Crystal & Symmetry & Case & Theory & Calculated VBM–CBM gap [eV] & expt. \\
\hline
3R-GaSe & - & (0001) biaxial strain, ε = -2% & HSE06@PBE & 2.0 & unstrained GaSe (R3m): band gap = 2.1 eV (Photoluminescence) \\
InGa3N4 & P-4m2 & +2.4% biaxial strain in the (001) plane, other dimensions held & HSE06@PBE & 1.8 & In0.25Ga0.75N (alloy, wurtzite, P63mc): band gap = 2.71 eV (film, spectroscopic ellipsometry) \\
GaSiTaO₆ & No. 102 & 7.5 GPa & DFT (PBE) & 2.4 & - \\
tetragonal ZrO₂ & - & uniaxially strained by -2.25% along [110], zero transverse strain & DFT (PBE) & 4.1 & unstrained ZrO2 (tetragonal, P42/nmc): band gap = 5.8 eV \\
CoAg₂Al₃ & No. 156 & without spin polarization & DFT (PBEsol) & 0.0 & - \\
NbSTe & No. 156 & - & PBE+D3(BJ) & 0.0 & - \\
GaAl2Cl9 & P-3m1 & - & revPBE+D3(BJ) & 0.0 & - \\
tetragonal perovskite PbTiO₃ & - & +3% uniaxial deformation along [100] & DFT (PBE) & 2.0 & - \\
GeTiO₄ & No. 65 & with the lattice vectors of GeSiO₄ & GW (G₀W₀@PBE) & 3.4 & - \\
Nb₂NAsO & No. 10 & 4 GPa & DFT (PBEsol) & 0.0 & - \\
PdNi₇ & No. 47 & (001) biaxial strain, ε = +1.5% & DFT (PBE) & 0.0 & - \\
Ag₂Y & No. 227 & with the lattice vectors of Li₂Y & DFT (PBEsol) & 0.0 & - \\
Ba₂ZrTiO₆ & No. 123 & (001) biaxial strain, ε = -3% & LAK & 2.4 & unstrained Ba2ZrTiO6 (alloy, Pm-3m): band gap = 3.3 eV (diffuse reflectance) \\
pyrochlore La2Ti2O7 & Fd-3m & +1% biaxial strain in the (110) plane & HSEsol & 4.3 & unstrained La2Ti2O7 (monoclinic perovskite, P21): band gap = 3.8 eV \\
MgZnF4 & P-421m & +3% biaxial strain in the (001) plane & PBE+D3 & 4.6 & - \\
KLiTa₂O₆ & No. 65 & - & HSE06@PBE & 4.0 & - \\
Ca2H2ClBr & P4mm & -1% biaxial strain in the (001) plane & GW (G₀W₀@PBE) & 6.3 & - \\
Ag2ZnSnS4 & Pmn21 & - & HSE06@PBE & 1.4 & - \\
ilmenite-type ZnSnO₃ & - & - & hybrid DFT (HSE06) & 3.2 & optical gap = 3.7 eV (at an unstated temperature, by optical absorption) \\
NaLiSiH₆ & No. 216 & - & DFT (PBE) & 1.5 & - \\
Hf2Se3S & - & sheet, -0.8% uniaxial strain along a shortest lattice vector & PBE0@PBE & 1.9 & - \\
BaZrS₃ & No. 194 & - & HSE06+D3(BJ) & 0.7 & BaZrS3 (distorted perovskite, Pnma): band gap = 1.81 eV (ceramic, 300 K, photoluminescence) \\
NiWO4 & P2/c & - & HSEsol & 3.0 & band gap = 2.97 eV (wolframite) \\
ordered TiS₁.₅Se₀.₅ & No. 156 & (0001) biaxial strain, ε = -0.75% & DFT-LDA & 0.0 & - \\